Simulation summary

ZB gallium monoarsenide, under biaxial strain of -4.5% in the (001) plane / PBEsol / density: 5.574 g/cm³ / mean distance to the nearest neighbour: 2.414 Å / shortest distance from Ga to its first shell of neighbours: 2.414 Å / longest distance from Ga to its first shell of neighbours: 2.414 Å / strain normal to the (001) plane: 3.993 % [experiment: unstrained GaAs (cubic, F-43m): density = 5307 kg/m³, or 5.307 g/cm³ (single crystal)]
NiI (nickel(I) iodide) (No. 225) / PBEsol (remark: doubtful) / density: 8.104 g/cm³
C15 ZrMo2 / PBEsol / density: 8.800 g/cm³ / mean distance to the nearest neighbour: 2.816 Å / lattice constant a: 7.532 Å / mean distance from the Mo site to its 6 nearest neighbours: 2.663 Å [experiment: density = 8605 kg/m³ (C15 Laves, polycrystal, theoretical density from lattice constant, XRD), a = 7.6 Å (C15)]
TiNbN (No. 156) / PBEsol / density: 6.739 g/cm³ / mean distance to the nearest neighbour: 2.104 Å / lattice constant a: 3.023 Å / lattice constant c: 4.818 Å / mean distance from the Nb site to its 3 nearest neighbours: 2.166 Å
ScGaN2 (No. 166) / PBEsol / density: 5.749 g/cm³ / mean distance to the nearest neighbour: 2.163 Å / lattice constant a: 3.109 Å / lattice constant c: 14.77 Å / mean distance from the Ga site to its 6 nearest neighbours: 2.150 Å
Ga4SbP3 (P-43m) / PBEsol / density: 4.651 g/cm³ / mean distance to the nearest neighbour: 2.410 Å / lattice constant a: 5.606 Å / mean distance from Sb to its 4 nearest neighbours: 2.550 Å / mean distance from P to its 4 nearest neighbours: 2.390 Å
Ni3P (trinickel phosphide) (No. 182) / PBEsol / density: 7.223 g/cm³ / mean distance to the nearest neighbour: 2.136 Å / lattice constant a: 5.206 Å / lattice constant c: 4.056 Å / mean distance from the P site to its 6 nearest neighbours: 2.136 Å [experiment: Ni3P (Fe3P type, I-4): density = 7.7 g/cm³ (298 K)]
YNiSb (No. 216) / PBEsol / density: 7.253 g/cm³ / mean distance to the nearest neighbour: 2.716 Å / lattice constant a: 6.272 Å / mean distance from the Y site to its 4 nearest neighbours: 2.716 Å [experiment: a = 6.312 Å (diffraction)]
BaLi5 (P6/mmm) / PBEsol / density: 1.694 g/cm³ / mean distance to the nearest neighbour: 3.144 Å / lattice constant a: 6.323 Å / lattice constant c: 4.870 Å / mean distance from the Li site to its first shell of neighbours: 3.082 Å
wurtzite zinc monoselenide / PBEsol / density: 5.345 g/cm³ / mean distance to the nearest neighbour: 2.441 Å / lattice constant a: 3.980 Å / lattice constant c: 6.539 Å / mean distance from the Zn site to its 4 nearest neighbours: 2.442 Å [experiment: density = 5.26 g/cm³ (wurtzite, 300 K), a = 3.98, c = 6.53 Å (wurtzite)]
zinc-blende indium monophosphide (No. 216), under biaxial strain of +0.75% in the (001) plane / PBEsol / density: 4.735 g/cm³ / mean distance to the nearest neighbour: 2.551 Å / shortest distance from In to its first shell of neighbours: 2.551 Å / longest distance from In to its first shell of neighbours: 2.551 Å / strain normal to the (001) plane: -0.837 % [experiment: unstrained InP (F-43m): density = 4.787 g/cm³ (300 K)]
SnO2 (tin(IV) oxide) (No. 164) / PBE+D3(BJ) / density: 6.130 g/cm³ / mean distance to the nearest neighbour: 2.113 Å / lattice constant a: 3.216 Å / lattice constant c: 4.557 Å / mean distance from the O site to its 3 nearest neighbours: 2.113 Å [experiment: SnO2 (cassiterite, P42/mnm): density = 6.99 g/cm³ (pure material)]
AsAlNSb (No. 160) / r2SCAN / density: 4.802 g/cm³ / mean distance to the nearest neighbour: 2.170 Å / lattice constant a: 4.069 Å / lattice constant c: 17.19 Å / mean distance from the As site to its 3 nearest neighbours: 2.356 Å
Al2BAs3 (No. 119) / PBEsol / density: 4.077 g/cm³ / mean distance to the nearest neighbour: 2.301 Å / lattice constant a: 3.763 Å / mean distance from the Al site to its 4 nearest neighbours: 2.418 Å
rock-salt tantalum(IV) carbide (No. 225), under biaxial strain of +0.5% in the (001) plane / PBEsol / density: 14.52 g/cm³ / mean distance to the nearest neighbour: 2.217 Å / shortest distance from Ta to its first shell of neighbours: 2.217 Å / longest distance from Ta to its first shell of neighbours: 2.231 Å / strain normal to the (001) plane: -0.126 % [experiment: unstrained TaC (cubic, Fm-3m): density = 14.5 g/cm³ (293 K)]
CaCdC2O6 (No. 148) / PBEsol / density: 3.823 g/cm³ / mean distance to the nearest neighbour: 1.500 Å / lattice constant a: 4.987 Å / lattice constant c: 16.49 Å / mean distance from the Cd site to its 6 nearest neighbours: 2.305 Å
YTiN2 (No. 123) / PBEsol / density: 5.785 g/cm³ / mean distance to the nearest neighbour: 2.265 Å / mean distance from Y to its 6 nearest neighbours: 2.278 Å / mean distance from Ti to its 6 nearest neighbours: 2.278 Å
fcc elemental potassium / PBEsol / density: 0.914 g/cm³ [experiment: K (Im-3m): density = 0.862 g/cm³ (at STP)]
L12 TiPd3, -0.8% [001] uniaxial strain / PBEsol / density: 10.56 g/cm³ / mean distance to the nearest neighbour: 2.728 Å / shortest distance from Ti to its first shell of neighbours: 2.728 Å / longest distance from Ti to its first shell of neighbours: 2.742 Å / mean transverse strain: 0.287 %
C14 SrMg2 (P63/mmc) / PBEsol / density: 2.477 g/cm³ / mean distance to the nearest neighbour: 3.321 Å / mean distance from the Sr site to its 16 nearest neighbours: 3.776 Å
SrMg3O4 (Pm-3m) / PBEsol / density: 3.919 g/cm³ / mean distance to the nearest neighbour: 2.283 Å / lattice constant a: 4.565 Å / mean distance from Sr to its 6 nearest neighbours: 2.283 Å / mean distance from Mg to its 6 nearest neighbours: 2.283 Å
8H-carborundum (No. 186), initial symmetry P63mc, configuration 2 / PBEsol / density: 3.216 g/cm³ / mean distance to the nearest neighbour: 1.887 Å / lattice constant a: 3.081 Å / lattice constant c: 20.15 Å / shortest distance from Si to another atom: 1.886 Å [experiment: a = 3.078, c = 20.108 Å (8H); SiC (2H wurtzite, P63mc): density = 3.2 g/cm³ (single crystal, X-ray density, X-ray diffraction)]
AuInBi (No. 129) / r2SCAN / density: 10.89 g/cm³ / mean distance to the nearest neighbour: 2.920 Å / lattice constant a: 4.817 Å / lattice constant c: 6.847 Å / mean distance from the Bi site to its 4 nearest neighbours: 3.079 Å
Cd4Te3Se (No. 8) / PBEsol / density: 5.789 g/cm³ / mean distance to the nearest neighbour: 2.728 Å / lattice constant a: 16.73 Å / lattice constant b: 4.522 Å / lattice constant c: 7.812 Å / β of the conventional cell: 117.8 °